| Formula | Space group | Theory | Result | expt. |
|---|---|---|---|---|
| Ag5SbS4 | Cmc21 | PBE0 | lattice constant a 7.770 Å; lattice constant b 12.522 Å; lattice constant c 8.988 Å | a = 7.833, b = 12.458, c = 8.527 Å (single crystal, 293 K, single-crystal X-ray diffraction, on the paper's own axes) |
| olivine-type Cd2GeO4 | Pnma | SCAN | lattice constant a 11.172 Å; lattice constant b 6.585 Å; lattice constant c 5.217 Å | a = 11.12, b = 6.57, c = 5.19 Å (diffraction, on the paper's own axes) |
| Ce2O3 | P-3m1 | r²SCANh | lattice constant a 3.870 Å; lattice constant c 6.072 Å | a = 3.888, c = 6.069 Å (hexagonal La2O3 type) |
| rock-salt AgF | Fm-3m | BLYP | lattice constant a 5.105 Å | a = 4.93 Å (NaCl type) |
| ferroelectric SrBi2Nb2O9 | - | GGA-PBE | lattice constant a 25.345 Å; lattice constant b 5.625 Å; lattice constant c 5.667 Å | a = 25, b = 5.506, c = 5.506 Å (diffraction, on the paper's own axes) |
| YbPO4 | I41/amd | MS2 | lattice constant a 6.835 Å; lattice constant c 5.952 Å | a = 6.824, c = 5.98 Å (zircon) |
| barite-type PbSO4 | - | r²SCANh | lattice constant a 8.446 Å; lattice constant b 5.412 Å; lattice constant c 6.973 Å | a = 8.48 Å (synchrotron powder XRD, on the paper's own axes) |
| cubic PdIn | Pm-3m | rev-vdW-DF2 | lattice constant a 3.278 Å | a = 3.243 Å |
| tetragonal InPS4 | I-4 | r²SCAN | lattice constant a 5.766 Å; lattice constant c 9.006 Å | a = 5.59 Å (tetragonal) |
| tetragonal Li2EuGeS4 | I-42m | BLYP | lattice constant a 6.593 Å; lattice constant c 8.147 Å | a = 6.545, c = 7.696 Å |
| rhombohedral PtTe | R-3m | r²SCAN0 | lattice constant a 3.966 Å; lattice constant c 20.252 Å | a = 3.961, c = 19.815 Å (ZrCl-type rhombohedral, 200 K, hexagonal setting, single crystal x-ray diffraction) |
| body-centered cubic Nb | - | vdW-DF3-opt2 | lattice constant a 3.288 Å | a = 3.3 Å (293 K, X-ray diffraction) |
| orthorhombic CaSnO3 | Pnma | B3LYP | lattice constant a 5.723 Å; lattice constant b 7.960 Å; lattice constant c 5.555 Å | a = 3.93 Å (perovskite, cubic or pseudocubic cell, on the paper's own axes) |
| Zn2SiO4-I | - | rVV10 | lattice constant a 14.121 Å; lattice constant c 9.427 Å | a = 13.948, c = 9.315 Å (willemite) |
| γ′-Ni3Al | - | rVV10 | lattice constant a 3.583 Å | a = 3.568 Å (L12) |
| NiTa2O6 | P42/mnm | r²SCAN+D4 | lattice constant a 4.718 Å; lattice constant c 9.076 Å | a = 4.7, c = 9.1 Å (trirutile) |
| Zn3As2 | P42/nmc | GGA-PBE | lattice constant a 8.436 Å | a = 8.34 Å (tP40) |
| rock-salt TmAs | - | GGA-PBEsol | lattice constant a 5.657 Å | a = 5.711 Å (diffraction) |
| B2 NiAl | - | vdW-DF3-opt2 | lattice constant a 2.876 Å | a = 2.88 Å |
| orthorhombic CsHoZnTe3 | Cmcm | r²SCAN+D4 | lattice constant a 4.380 Å; lattice constant b 16.930 Å; lattice constant c 11.607 Å | a = 4.376, b = 16.721, c = 11.582 Å (153 K, X-ray diffraction, on the paper's own axes) |
| Ni3(BO3)2 kotoite | - | GGA-PBE | lattice constant a 4.471 Å; lattice constant b 5.473 Å; lattice constant c 8.356 Å | a = 4.459, b = 5.396, c = 8.297 Å (diffraction, on the paper's own axes) |
| Heusler Ni2NbAl | - | BLYP | lattice constant a 6.066 Å | a = 5.969 Å (experimental value quoted from Waki et al.) |
| Ca2Fe2O5 | Pnma | PBE0 | lattice constant a 5.440 Å; lattice constant b 14.681 Å; lattice constant c 5.586 Å | a = 5.429, b = 14.771, c = 5.559 Å (diffraction, on the paper's own axes) |
| monazite-type SrCrO4 | - | revPBE+D3 | lattice constant a 6.793 Å; lattice constant b 7.448 Å; lattice constant c 8.672 Å; cell angle β 126.64 degrees | a = 7.065, b = 7.376, c = 6.741 Å (monazite-type, P21/n setting, powder XRD, on the paper's own axes) |
| C14 LaOs2 | - | r²SCAN | lattice constant a 5.336 Å; lattice constant c 9.321 Å | a = 5.419, c = 9.083 Å (MgZn2 type (C14)) |
| Li2B4O7 | I41cd | BEEF-vdW | lattice constant a 9.572 Å; lattice constant c 10.869 Å | a = 9.477, c = 10.286 Å (tetragonal) |
| cubic SrF2 | - | rev-vdW-DF2 | lattice constant a 5.808 Å | a = 5.8 Å |
| monoclinic Cs2SnP2Se6 | P2_1/c | BLYP | lattice constant a 10.873 Å; lattice constant b 13.968 Å; lattice constant c 11.948 Å; cell angle β 94.30 degrees | - |
| orthorhombic Ba5(BO3)3F | Pnma | B3LYP | lattice constant a 7.749 Å; lattice constant b 15.182 Å; lattice constant c 10.374 Å | a = 7.608, b = 14.83, c = 10.287 Å (293 K, diffraction, on the paper's own axes) |
| fcc Pb | - | r²SCAN | lattice constant a 4.997 Å | a = 4.94 Å (fcc, 293 K) |
| orthorhombic CuSO4 | Pnma | PBE+D3 | lattice constant a 8.429 Å; lattice constant b 6.710 Å; lattice constant c 4.939 Å | a = 8.396, b = 6.676, c = 4.827 Å (100 K, diffraction, on the paper's own axes) |
| shandite-type Co3Sn2S2 | - | OFR2 | lattice constant a 5.326 Å; lattice constant c 12.973 Å | a = 5.364, c = 13.166 Å (298 K, neutron powder diffraction) |